Calculated properties

According to rev-vdW-DF2, α-Ti (space group P6_3/mmc) has an average volume per atom of 17.0 Å3/atom. When it is measured, the volume is 17.66 Å³/atom (diffraction).
At the HSE06@PBE level, the cesium aluminum molybdenum oxide CsAlMo2O8 (space group P-3m1) (at 1.5 GPa) shows a calculated minimum direct band gap of 5.760 eV.
At the DFT-PBEsol level, SnSi4C5 (space group I-4m2) (+1.5% biaxial strain in the (100) plane) shows a strain energy per atom of 7.489 meV per atom and an average of the two in-plane principal stresses (tension taken as positive) of 7.032 GPa.
At the PET-OMat-S (machine-learned potential) level, Zn2SeTe (space group P3m1) shows a modulus of rigidity (Hill average) of 22.71 GPa, a VRH Young's modulus of 58.63 GPa, a ΔE (vs. R3m phase) of 2.95 meV per atom, a Poisson's ratio (Hill) of 0.291, a longitudinal sound speed in the polycrystalline material of 3.825 km s⁻¹ and a transverse acoustic velocity v_T in polycrystalline form of 2.077 km s⁻¹.
According to DFT-PBEsol, antifluorite Mg2C has an average volume per atom of 13.3 Å3/atom.
According to DFT (r2SCAN), BaPbNb2O6 (space group Fm-3m) has a Poisson's ratio (Hill) of 0.341, a longitudinal sound speed in the polycrystalline material of 6.046 km s⁻¹, a transverse acoustic velocity v_T in polycrystalline form of 2.973 km s⁻¹ and a Debye temperature (elastic) of 416.7 K.
According to CHGNet 0.3.0 (machine-learned potential), L12 Ru3Nb (-2.4% biaxial strain in the (001) plane) has a strain energy per atom of 2.733 meV per atom and an average of the two in-plane principal stresses (tension taken as positive) of -1.646 GPa.
At the DFT (r2SCAN) level, the yttrium scandium aluminum phosphide YSc2Al2P5 (space group R3m) shows a density of states within about 0.2 eV of the Fermi energy of 0.107 states/eV per atom.
According to DFT-PBEsol, intermetallic Li3In (space group I4/mmm) (on the lattice of Li3Al) has a density of states within about 0.2 eV of the Fermi energy of 0.353 states/eV per atom and an average Fermi velocity of 7.416 10⁵ m/s.
At the vdW-DF-C09 level, A15 PtCr3 (space group Pm-3n) (started as P42/mmc) shows a density of states within about 0.2 eV of the Fermi energy of 1.473 states/eV per atom.
According to DFT (r2SCAN), the hafnium zirconium titanium oxide HfZr2TiO8 (space group I-42m) (-3% biaxial strain in the (110) plane) (remark: without LO-TO splitting) has a highest optical phonon frequency at Γ of 765 1/cm.
At the DFT-PBEsol level, a two-dimensional (2D) nanosheet of Sn2S3Se shows a lattice parameter along the a axis of 3.686 Å, a cell length b of 6.376 Å, a mean nearest-neighbor separation of 2.592 Å and a vertical height h between the lowest and highest atoms of 3.095 Å.
At the DFT (r2SCAN) level, the hafnium zirconium titanium oxide HfZrTi2O8 (space group C222) (+3% uniaxial strain along [010], other dimensions held) shows a mean nearest-neighbor separation of 2.003 Å, a shortest bond length from Hf to its first coordination sphere of 2.027 Å and a longest Hf–neighbour distance in the first coordination sphere of 2.176 Å.
According to PET-OMat-S+D3(BJ) (machine-learned potential), the gallium aluminum arsenide GaAl5As6 (space group Pmm2) (-3% biaxial strain in the (001) plane) has an average volume per atom of 22.1 Å3/atom.
At the PW91 level, the hafnium tin oxide HfSnO4 (space group P-4m2) shows an average volume per atom of 11.8 Å3/atom.
According to HSE06@PBE, 1T-HfSe2 (-1.6% uniaxial strain along [11-20]) has a calculated E_g of 0.83 eV. In experiments on unstrained HfSe2 (P-3m1), the band gap is 1.13 eV.
According to DFT-PBE, a two-dimensional (2D) nanosheet of As3In2GaSe6Te3 (remark: doubtful) has an electron affinity χ of 4.05 eV.
According to DFT-PBE, the neodymium nickel oxide Nd2NiO4 (space group I4/mmm) (at 9 GPa) (remark: not the ground state) has a maximum atom-resolved spin moment of 2.953 μB. Measurements on Nd2NiO4 (low-temperature tetragonal (LTT) Ruddlesden-Popper, P42/ncm) at ambient pressure find an ordered moment of 3.2 μB (powder, for Nd, 1.5 K, earlier experiment).
At the AM05 level, L10 HgPd shows a calculated E_g of 0.00 eV.
At the rev-vdW-DF2 level, Pb4S2SeTe (space group Pm) shows an average volume per atom of 29.8 Å3/atom.
According to DFT-PBEsol, Pb2ZrTiO6 (space group Pmm2) (-0.5% biaxial strain in the (001) plane) has a longest Pb–neighbour distance in the first coordination sphere of 2.888 Å and a strain along the (001) plane normal of 0.858 %.
According to PBE+D3(BJ), NbPt3S6Se2 (space group P2/m) (at 2 GPa) has an average volume per atom of 18.0 Å3/atom.
At the DFT-PBE level, the magnesium cadmium mercury selenide MgCd2HgSe4 (space group Pmm2) (-1.5% uniaxial strain along [010]) shows an average volume per atom of 29.1 Å3/atom.
At the DFT (r2SCAN) level, the indium bromide InBr3 (space group R-3c) shows an average volume per atom of 29.8 Å3/atom. Experiment gives InBr3 (C2/m) a volume of 30.33 Å³/atom (diffraction).
According to DFT-PBEsol, CuLiAg2Lu4S8 (space group Cm) (-1.5% biaxial strain in the (001) plane) has a directionally averaged hole effective mass (harmonic mean) of 0.523 m0, a strain energy per atom of 3.874 meV per atom and an average of the two in-plane principal stresses (tension taken as positive) of -1.985 GPa.
According to HSE06@PBE, a two-dimensional (2D) nanosheet of magnesium cadmium chloride MgCdCl4 has an IP of 8.92 eV.
At the PBE0@PBE level, a two-dimensional (2D) nanosheet of Zn2PBr shows a calculated minimum direct band gap of 2.018 eV.
According to PET-OMat-S (machine-learned potential), intermetallic Al2Ru (space group Fm-3m) has a frequency of the lowest Γ-point optical mode (negative values denote imaginary frequencies) of 252.7 1/cm.
According to MACE-MPA-0 (machine-learned potential), FeCo2Pd (space group Pmm2) (remark: without LO-TO splitting) has a highest optical phonon frequency at Γ of 221 1/cm.
At the DFT-PBEsol level, ZrGeSi2O8 (space group P1) shows an average volume per atom of 17.2 Å3/atom.
At the DFT-PBEsol level, Pb3Se2Te (space group P-3m1) (+0.75% biaxial strain in the (0001) plane) (remark: without LO-TO splitting) shows a highest optical phonon frequency at Γ of 140 1/cm.
According to MACE-MPA-0 (machine-learned potential), NiIrGeSi (space group Pmc2_1) has a modulus of rigidity (Hill average) of 68.66 GPa, a VRH Young's modulus of 181.5 GPa, a Poisson's ratio (Hill) of 0.322, a longitudinal sound speed in the polycrystalline material of 5.018 km s⁻¹, a transverse acoustic velocity v_T in polycrystalline form of 2.574 km s⁻¹ and a Debye temperature (elastic) of 355.4 K.